DFT results

wurtzite indium phosphide (space group P6₃mc) by hybrid DFT (HSE06) => volume per atom 26 Å³/atom; vs experimental value: InP (F-43m): volume = 25.27 Å³/atom (diffraction)
AuAgPt₆ (space group P4/mmm), 3/3 superlattice by MACE-MPA-0 (machine-learned potential) => volume per atom 16 Å³/atom
WMoBC₂ (space group Imm2), 3/3 superlattice by optPBE-vdW => volume per atom 10 Å³/atom
Mg₄S₂SeTe (space group P4̄m2) by MS0 => volume per atom 26 Å³/atom
BaCuSeF (space group P4/nmm) by DFT (PBEsol) => volume per atom 20 Å³/atom
GaLaTeSe (space group Pm), 4/4 superlattice by DFT (r2SCAN) => volume per atom 28 Å³/atom
Sn₂MnMo₃C₂ (space group P3m1) by PET-OMat-S (machine-learned potential) => volume per atom 14 Å³/atom
GaCuHf (space group P6₃/mmc) by OFR2 => volume per atom 16 Å³/atom
Ti₆CN₂ (space group P3̄1m) by MACE-MPA-0 (machine-learned potential) => volume per atom 13 Å³/atom
VMo2 (space group P-3m1) by SevenNet-0 (machine-learned potential) => volume per atom 15 Å³/atom
Hg₂CuLa (space group Cmcm) by DFT (PBEsol) => volume per atom 23 Å³/atom
ZnSnTeSe (space group P3m1) by rev-vdW-DF2 => volume per atom 31 Å³/atom
beta-molybdenum digermanide by r2SCAN-L => volume per atom 15 Å³/atom; vs experimental value: MoGe2 (Pnma): volume = 15.65 Å³/atom (diffraction)
CuMoTi (space group P4/nmm) by EAM (force field) => volume per atom 15 Å³/atom
InScO₃ (space group R3c) by OFR2 => volume per atom 12 Å³/atom
TaNbGa (space group I4mm) by DFT (r2SCAN) => volume per atom 17 Å³/atom
titanium dioxide-II (space group Pbcn) by vdW-DF-cx => volume per atom 10 Å³/atom; vs experimental value: TiO2 (P42/mnm): volume = 10.40 Å³/atom (diffraction)
Co₂Ta₂TiZr (space group Cmme), 2/2 superlattice by MACE-MPA-0 (machine-learned potential) => volume per atom 16 Å³/atom
RhCuZr₂ (space group Cmmm), 2/2 superlattice by MACE-MPA-0 (machine-learned potential) => volume per atom 18 Å³/atom
SnPbO2 (space group Pma2), 1 + 1 superlattice by DFT (LDA) => volume per atom 17 Å³/atom
CrMoB (space group P4/nbm), 2 + 2 superlattice by DFT (PBEsol) => volume per atom 11 Å³/atom
Ga₄Co₄CaSr (space group F222), 1/1 superlattice by MACE-MPA-0 (machine-learned potential) => volume per atom 18 Å³/atom
BiAl₂Rb₂AsH₂ (space group Pm), 3/3 superlattice by DFT (PBEsol) => volume per atom 25 Å³/atom
B2 AlIr by AM05 => volume per atom 13 Å³/atom